- ordered Cd0.5Zn0.5Se (space group P3m1): PBEsol mean atomic volume 25.2 Å^3/atom
- LiGaSi (space group F-43m): rVV10 mean atomic volume 17.4 Å^3/atom; vs measured: volume 18.83 Å³/atom (diffraction)
- zincblende beryllium telluride, under an applied pressure of 0.5 GPa: LDA mean atomic volume 21.3 Å^3/atom
- Ta (space group Im-3m), at 1.5 GPa: r2SCAN mean atomic volume 17.9 Å^3/atom; vs measured: Ta (Im-3m) at ambient pressure: volume 18.06 Å³/atom (diffraction)
- half-Heusler niobium iron antimonide, under an applied pressure of 3 GPa: PBEsol mean atomic volume 16.7 Å^3/atom
- TiP-type ZrAs (space group P63/mmc), +3.6% biaxial strain in the (0001) plane: r2SCAN mean atomic volume 21.3 Å^3/atom; vs measured: unstrained ZrAs (P63/mmc): volume 20.16 Å³/atom (diffraction)
- B2 MgAg (space group Pm-3m), (110) in-plane biaxial strain of +1.6%: EAM (force field) mean atomic volume 20.0 Å^3/atom; vs measured: unstrained MgAg (Pm-3m): volume 16.85 Å³/atom (diffraction)
- BaNi2P2 (space group I4/mmm): r2SCAN mean atomic volume 18.4 Å^3/atom
- Ge5Si (space group P3m1), (11-20) in-plane biaxial strain of +0.75%: r2SCAN+rVV10 mean atomic volume 22.5 Å^3/atom
- 3C-silicon carbide: Tersoff (force field) mean atomic volume 9.8 Å^3/atom; vs measured: volume 10.35 Å³/atom (diffraction)
- layered LiRhO2 (space group R-3m): r2SCAN mean atomic volume 9.4 Å^3/atom
- MgGeN2 (space group R-3m), -0.8% uniaxial strain along [0001]: PBEsol mean atomic volume 9.4 Å^3/atom